DFT results

formula  space group  system  experimental value  functional  remark  result
hexagonal RuZrAs  -  -  -  DFT (r2SCAN)  -  mean atomic volume 16 Å3/atom
GaScO3  No. 185  -  -  DFT (r2SCAN)  -  theoretical density 4.97 g/cc; energy above the lowest-energy combination of other phases -1 meV per atom; cohesive energy (E_coh) 6.05 eV atom⁻¹
Ti2NiAl3  P63/mmc  (11-20) surface  -  DFT (r2SCAN)  -  work function φ 4.1 eV
YNaI4  No. 13  -  -  hybrid DFT (HSE06)  -  calculated direct band gap 4.13 eV
HfTl2O3  No. 11  -  -  r2SCAN+rVV10  -  K_0 38 GPa
CdAg2SiS4  No. 31  -  band gap 2.56 eV (powder, diffuse reflectance)  r2SCANh  -  calculated direct band gap 2.18 eV; bandgap calculated with spin–orbit coupling (SOC) 2.17 eV; theoretical density 4.52 g/cc; energy above the lowest-energy combination of other phases -14 meV per atom
AsS2  No. 4  -  -  r2SCAN+rVV10  -  theoretical density 3.39 g/cc; energy above the lowest-energy combination of other phases 18 meV per atom; cohesive energy (E_coh) 3.20 eV atom⁻¹
Mg3Ba2F10  No. 12  -  -  hybrid DFT (HSE06)  -  calculated band-gap energy 9.6 eV
W2N  No. 141  -  W2N (Fm-3m): formation enthalpy -17 kcal/mol (298 K)  r2SCAN+rVV10  -  ΔH_f -0.2 eV atom⁻¹
Sr2As  I4/mmm  -  -  DFT (r2SCAN)  -  ΔH_f -1.0 eV atom⁻¹
La4Ga2Sn5  P2/m  -  -  DFT (r2SCAN)  -  mean atomic volume 29 Å3/atom
In2GeSiSe6  No. 157  -  -  r2SCAN+rVV10  -  K_0 32 GPa
Sr2Ca(PO4)2  R-3m  -  -  DFT (r2SCAN)  -  mean atomic volume 12 Å3/atom
CuK4CsAs2  No. 194  temperature: 1200  -  PET-MAD, by classical dynamics at 300 K  -  linear thermal expansion coefficient at room temperature from molecular dynamics with a universal interatomic potential 30.1 ppm/K
OsNd2NaO6  No. 14  -  -  hybrid DFT (HSE06)  4f levels left out  calculated band-gap energy 2.6 eV
TeSO4  No. 9  -  -  DFT (r2SCAN)  -  static dielectric constant κ 16
PbMgF6  R-3  -  -  G0W0@r2SCAN  -  calculated difference between the direct and fundamental G0W0 band gaps without excitonic effects 0.06 eV
TcFe3Al2  Cmmm  -  -  DFT (r2SCAN)  -  theoretical density 6.79 g/cc; energy above the lowest-energy combination of other phases 130 meV per atom; cohesive energy (E_coh) 4.73 eV atom⁻¹; DOS at the Fermi level 0.62 per eV per atom
BiLaCaSrO6  No. 7  vacant oxygen site  -  the study of a defect (r2SCAN, against HSE06's band edges)  -  E_f(defect) at E_F = (E_V + E_C)/2 for the most favorable chemical potentials 1.50 eV
GaHg2CuSe4(101) surface  No. 82  -  -  DFT (r2SCAN)  -  surface energy σ 0.4 J m⁻²
SnHfS3  No. 62  -  -  hybrid DFT (HSE06)  -  calculated direct band gap 1.67 eV; bandgap calculated with spin–orbit coupling (SOC) 1.67 eV
alpha-Ti(10-11) surface  -  -  -  DFT (r2SCAN)  on (10−11)  r²SCAN barrier height ΔE‡ for dissociating adsorbed H2O 0.14 eV; energy of dissociatively adsorbed H2O with adjacent fragments, using the r²SCAN functional -3.43 eV; r2SCAN transition-state energy for H2O dissociation -0.873 eV
Nb2C  No. 62  temperature: 1600  -  PET-MAD  -  max(α_a, α_b, α_c) − min(α_a, α_b, α_c) for 300–1600 K (MD, universal ML potential) 3.8 ppm/K
P2-CoNaO2  -  -  -  DFT (r2SCAN)  -  theoretical density 5.07 g/cc; energy above the lowest-energy combination of other phases 13 meV per atom; cohesive energy (E_coh) 4.44 eV atom⁻¹